Calculations on the vanadium palladium selenide VPd3Se4 [P-43m] with HSE06 yield a lowest optical-branch frequency at the BZ center (negative for an imaginary mode) of 26.99 1/cm.

With PBEsol, we obtain for KZrPO5 [C2/c] a mean atomic volume of 13.7 A^3/atom.

With HSE06, we obtain for the manganese zinc telluride MnZnTe2 [P-4m2] a computed band gap of 2.24 eV. In the lab, MnZnTe2 (alloy, F-43m) shows an optical gap of 2.0 eV (UV-vis-NIR absorption edge).

Calculations on K2NaH3F6 [C2/m] with HLE17 (remark: doubtful) yield a direction-averaged hole mass mh (harmonic mean) of 8.839 m_0.

Calculations on the cobalt zirconium germanide Co2ZrGe2 [I4/mmm] with AM05 yield an average DOS within approximately ±0.4 eV of the Fermi level of 0.746 states/eV per atom.

With PET-OMAD-S (machine-learned potential), we obtain for the calcium tin sulfide CaSn2S3 [I4/mmm] a lowest optical-branch frequency at the BZ center (negative for an imaginary mode) of 48.45 1/cm.

With AM05, we obtain for the silver aluminum oxide AgAlO2 [I-42d] a computed minimum direct band gap of 0.861 eV.

Calculations on the lithium calcium cadmium telluride Li2CaCd2Te4 [C2/m] with MACE-MPA-0 (machine-learned potential) yield a formation energy from the elements of -0.82 eV atom⁻¹.

With MACE-MPA-0 (machine-learned potential), we obtain for TaVCu6Zn4 intermetallic [I4/mmm] (remark: without LO-TO splitting) a highest optical phonon frequency at Γ of 209 1/cm.

Calculations on MgRuGa [Pmmm] with SCAN yield a mean atomic volume of 17.7 A^3/atom.

Calculations on ordered Zr0.5Ti0.5Br4 [P2] (lattice fixed to that of HfZrBr8) with optB88-vdW yield a computed minimum direct band gap of 1.802 eV.

Calculations on HgZn2SSe2 [Imm2] with r2SCAN yield a ρ_calc of 6.078 g cm⁻³, a nearest-neighbor distance averaged over all atoms of 2.442 Å, a unit-cell parameter a of 4.027 Å, a length of lattice vector b of 4.060 Å, a c-axis length of 17.42 Å and a ⟨d⟩ from the Hg site to its 4 NNs of 2.610 Å.

Calculations on ScHfIr2 intermetallic [Cmmm] with rev-vdW-DF2 yield a formation energy from the elements of -0.99 eV atom⁻¹.

Calculations on RuCuGa2 intermetallic [P4/mmm] with r2SCAN yield a ρλ figure of merit for c-axis transport of 12.00 10⁻¹⁶ Ω m².

Calculations on CdAs2PbO6 [R3] with SevenNet-l3i5 (machine-learned potential) yield a G_Hill of 6.75 GPa, a Hill-averaged Young's modulus of 18.55 GPa, an elastic stiffness coefficient c11 of 62.68 GPa, an elastic stiffness coefficient c12 of 33.75 GPa, an elastic stiffness coefficient c13 of 4.65 GPa and an elastic stiffness coefficient c33 of 33.35 GPa.

With r2SCAN, we obtain for the bismuth oxide Bi4O7 [P-1] ((100) in-plane biaxial strain of -3%) a unit-cell parameter a of 6.873 Å, a length of lattice vector b of 6.796 Å, a c-axis length of 7.583 Å, a ρ_calc of 9.525 g cm⁻³, a nearest-neighbor distance averaged over all atoms of 2.132 Å and a shortest Bi–neighbor distance in the first coordination shell of 2.073 Å. When Bi4O7 (P-1) is measured, a = 6.725, b = 6.995, c = 7.796 Å (295 K, synchrotron and neutron powder diffraction, on the paper's own axes).

Calculations on Si6GeC5 [P31m] with RPA@r²SCAN yield a formation energy from the elements of -0.06 eV atom⁻¹.

Calculations on the bismuth iron oxide BiFeO3 [Pm] with AM05 (remark: not the ground state) yield a magnetic moment per atom of 0.97 Bohr magnetons per atom. As measured, BiFeO3 (perovskite) has a saturation moment per atom of 0.01 μB (in a saturating field, 5 K, weak ferromagnetism of canted antiferromagnet, epitaxial film, SQUID magnetometry).

With LDA, we obtain for the magnesium tungsten fluoride MgWF6 [Fm-3m] a lowest optical-branch frequency at the BZ center (negative for an imaginary mode) of -66.36 1/cm.

With r²SCAN+SOC, we obtain for Cu5Ge [C2/m] a formation energy from the elements of 0.02 eV atom⁻¹.

With rVV10, we obtain for CaFe2I6 [C2/m] (remark: doubtful: the run may have ended in a false, metastable or unconverged electronic or spin state) a lowest optical-branch frequency at the BZ center (negative for an imaginary mode) of -133.1 1/cm.

Calculations on K2PbSe2O8 [R-3m] with PBEsol (remark: without LO-TO splitting) yield a highest optical phonon frequency at Γ of 876 1/cm.

Calculations on the strontium palladium germanide Sr2Pd3Ge [R-3m] with HSE06 yield a formation energy from the elements of -0.78 eV atom⁻¹.

Calculations on the magnesium cadmium zinc telluride MgCdZn2Te4 [I-4] with PBEsol yield a conduction-band effective mass of 0.10 m_0.